Calculated properties

[SevenNet-0 (machine-learned potential)] YScInAlO₆ (#146), -1.5% uniaxial strain along [1-100]: volume = 12.1 Å³/atom
[PBE+D3] ordered HgSe₀.₅Te₀.₅ (#115): volume = 32.2 Å³/atom
[DFT-PBEsol] L21 MgNi₂Sn: volume = 14.1 Å³/atom; vs measured: volume 14.17 Å³/atom (diffraction)
[DFT-r2SCAN] Pb₃TiZr₂O₉ (#65), at 3 GPa: volume = 13.5 Å³/atom
[DFT-PBE] CoPt3Ge4 (Pm): volume = 15.9 Å³/atom
[DFT-PBE] ordered In₀.₇₅Ga₀.₂₅Te (#97): volume = 32.0 Å³/atom
[PET-MAD-S 1.6 (machine-learned potential)] Ti₂VCu₃ (#156), at 6 GPa: volume = 13.1 Å³/atom
[PET-OMat-S (machine-learned potential)] Au₃Cd (#221): volume = 18.5 Å³/atom; vs measured: Au3Cd (P4/mmm): volume 17.46 Å³/atom (diffraction)
[SevenNet-l3i5 (machine-learned potential)] Ba₂SrTi₃O₉ (#65), -3% biaxial strain in the (001) plane: volume = 12.4 Å³/atom
[DFT-PBEsol] In₂Ga₂PSb₃ (#38), +1.6% biaxial strain in the (001) plane: volume = 29.6 Å³/atom
[PET-MAD-S 1.6 (machine-learned potential)] PbGe₅ (#12), +3% uniaxial strain along [100]: volume = 26.3 Å³/atom
[DFT-PBE] MgSnO₂ (#74), Imma order: volume = 18.1 Å³/atom
[PET-OMat-S (machine-learned potential)] cubic Heusler Ni₂MnGa, +1% biaxial strain in the (001) plane: volume = 12.1 Å³/atom
[rigid-ion Morse (force field)] Cu₂MgSiO₄ (#164), at 3 GPa: volume = 10.7 Å³/atom
[rev-vdW-DF2] rock-salt ScN (#225): volume = 11.3 Å³/atom; vs measured: volume 11.46 Å³/atom (diffraction)
[DFT-PBEsol] Zr2FeCu3 (R-3m) (remark: doubtful): volume = 14.1 Å³/atom